DFT results

TaTiMn [Imma]; SevenNet-l3i5 (machine-learned potential); average volume per atom: 15.0 Å^3/atom
Zn7S2Se2Te3 [R3m]; DFT (PBEsol); average volume per atom: 23.8 Å^3/atom
Ti2V2Si2C [Cm]; PET-OMAD-S (machine-learned potential); average volume per atom: 12.9 Å^3/atom
Hf4FeIr3 [I4/mmm]; SevenNet-0 (machine-learned potential); average volume per atom: 17.3 Å^3/atom
WZ GaAs; GFN1-xTB (tight binding); average volume per atom: 24.1 Å^3/atom; vs measured: GaAs (F-43m): volume 22.59 Å³/atom (diffraction)
C18H10Br2N2O4 [P21/c], at p = 0.5 GPa; r²SCAN+D3(BJ); average volume per atom: 10.7 Å^3/atom; vs measured: C18H10Br2N2O4 (P21/c) at ambient pressure: volume 11.17 Å³/atom (298 K, diffraction)
RuPt2NiAl4 [Cmmm]; PET-OMat-S (machine-learned potential); average volume per atom: 13.7 Å^3/atom
C20H16 [P-1], at 1.5 GPa; r²SCAN+D3(BJ) (remark: doubtful: the cell isn't fully relaxed); average volume per atom: 8.2 Å^3/atom; vs measured: C20H16 (P-1) at ambient pressure: volume 9.36 Å³/atom (143 K, diffraction)
CaBi2O6 [P-31m], +1% biaxial strain in the (10-10) plane; r2SCAN meta-GGA; average volume per atom: 15.0 Å^3/atom
SbAs [Pmma], Pmma order with 67% unlike pairs; r²SCAN+D3(BJ); average volume per atom: 25.8 Å^3/atom; vs measured: SbAs (R-3m): volume 25.35 Å³/atom (diffraction)
Ca2PbCl6 [P-31m], -0.75% biaxial strain in the (0001) plane; vdW-DF-cx; average volume per atom: 28.6 Å^3/atom
YAg3Sb2 [P-3m1]; SevenNet-0 (machine-learned potential); average volume per atom: 22.9 Å^3/atom